When Mg5Cu12Al12 (I-43m) is calculated with r2SCAN, from the Fermi surface, the mean plasma frequency is 3.88 eV. We ran DD-r2SCANH with spin-orbit coupling on CsTl3Sn4S6 (P-1) and found that its computed energy gap is 1.81 eV. When BiWO2 (P2/c) is calculated with r2SCAN, with independent particles, the k_film(365 nm) is 2.58 and the 365 nm refractive index (RI) of the film is 1.24. When Hf5Zr3Ti (P-62m) is calculated with r2SCAN, the shear modulus is 57 GPa and the elastic modulus (E) is 145 GPa. When PbTi2SnW2O12 (P1) is calculated with r2SCAN, the enthalpy of formation is -2.46 eV per atom. When K3C4S (P3m1) is calculated with r2SCAN+rVV10, the enthalpy of formation is -0.47 eV per atom. When TlHoTe2 (R-3m) is calculated with full matrix elements in PBEsol, on HSE06's bands, the μ_n computed using full matrix elements is 37 cm2/V·s. We ran HSE06 on KGa3Al2SnP6 (P3m1) and found that its average volume per atom is 22.4 Å³ per atom. When ordered WTe0.5S1.5 (Pm) is calculated with r2SCAN+rVV10, the enthalpy of formation is -0.68 eV per atom. When Sr2AuO3 (C2/m) is calculated with r2SCAN with independent particles and HSE06's gap, at long wavelengths, the independent-particle birefringence Δn in the long-wavelength limit is 0.623 and the static refractive index in the independent-particle approximation is 2.38. We ran HSE06 on Na2BaMo2O8 (C2/c) and found that its computed minimum vertical gap between the valence and conduction bands is 6.10 eV and its computed electronic band gap E_g with SOC included is 6.07 eV. We ran r2SCAN+D4 on NbSiTe (P4/nmm) and found that its average volume per atom is 21.2 Å³ per atom. We ran r2SCAN on K2HgZn2GeTe6(11-2) surface (C2/c) and found that its surface energy γ is 0.28 J/m2. When fülöppite (Pb3Sb8S15) is calculated with r2SCAN+rVV10, the average volume per atom is 25.9 Å³ per atom. Measurements on it find a volume of 25.57 Å³/atom (diffraction). When Ag2HgSnS4 (I-42m) is calculated with HSE06, the computed minimum vertical gap between the valence and conduction bands is 0.95 eV. When Ag2HgSnS4 (wurtzite-stannite, Pmn21) is measured, the band gap is 1.32 eV. We ran r2SCAN on Zr8N5 (P-4m2) and found that its volumetric mass density is 6.82 g/cm^3, its energy relative to the most stable decomposition products is 31 meV atom⁻¹, its E_coh is 6.86 eV per atom and its density of states at the Fermi level is 0.44 per eV per atom.